Calculated properties

## ZnGaSiN3 (Cc)
MACE-MPA-0 (machine-learned potential) results
average volume per atom: 11.0 A^3/atom

## Ta4NbSe10 (Cm)
r2SCAN+D3(BJ) results
average volume per atom: 22.1 A^3/atom

## SiZrGe2O8 (P-42m)
PBEsol results
average volume per atom: 9.8 A^3/atom

## InSbTe2 (Imma)
r2SCAN results
average volume per atom: 31.3 A^3/atom

## Zr4PtCu (I422), -2% biaxial strain in the (100) plane
PBEsol results
average volume per atom: 18.7 A^3/atom

## Rb2VSeCl5 (I4mm)
PET-MAD-S 1.6 (machine-learned potential) results
average volume per atom: 27.3 A^3/atom

## Sr2In2S5 (Ima2)
SevenNet-0 (machine-learned potential) results
average volume per atom: 26.7 A^3/atom

## ZrRh4Au4 (I4/mmm)
PBEsol results
average volume per atom: 15.6 A^3/atom

## Ca2Ir4ZnGa3 (P-4m2)
PET-OMAD-S (machine-learned potential) results
average volume per atom: 17.8 A^3/atom

## Ba7Sb3N2 (I4/mmm), external pressure of 4.5 GPa
r2SCAN results
average volume per atom: 32.1 A^3/atom

## LuNi2TaO6 (R3)
CHGNet 0.3.0 (machine-learned potential) results
average volume per atom: 11.5 A^3/atom

## IrSn2 (Fm-3m), ε_biax = -0.75% in the (110) plane
r2SCAN results
average volume per atom: 21.5 A^3/atom
experiment: unstrained IrSn2 (Fm-3m): volume 21.22 Å³/atom (diffraction)

## Sc4TeS2 (Cmcm)
PBEsol results
average volume per atom: 19.7 A^3/atom

## IrRhGa4 (P4/mmm)
PET-OMAD-S (machine-learned potential) results
average volume per atom: 16.8 A^3/atom

## PbFCl-type ZrOS
PBEsol results
average volume per atom: 13.4 A^3/atom
experiment: ZrOS (P213): volume 15.40 Å³/atom (diffraction)

## Fe3Co3Pd2 (P4mm), external pressure of 12 GPa
MACE-MPA-0 (machine-learned potential) results
average volume per atom: 11.9 A^3/atom

## CoSn2 (I4/mcm), -2.25% [001] uniaxial strain
PBEsol results
average volume per atom: 17.5 A^3/atom
experiment: unstrained CoSn2 (I4/mcm): volume 18.42 Å³/atom (diffraction)

## In3PAs2 (Pm), Pm chemical order, 44% hetero-pairs
HSE06 results
average volume per atom: 27.5 A^3/atom

## SnAu2InBi (P3m1)
r2SCAN+rVV10 results
average volume per atom: 27.5 A^3/atom

## Ba6NiCu (P-31c)
PET-OMat-S (machine-learned potential) results
average volume per atom: 49.8 A^3/atom

## Cd5Zn2Se2Te5 (R3m), +2.4% [0001] uniaxial strain
r2SCAN results
average volume per atom: 31.8 A^3/atom

## IrPtAg2Al4 (P4mm)
PBEsol results
average volume per atom: 15.0 A^3/atom

## MnIr3Al2 (P-3m1), external pressure of 10 GPa
PBEsol results
average volume per atom: 12.9 A^3/atom

## BeSiSb2 (Pmm2)
r2SCAN results
average volume per atom: 24.7 A^3/atom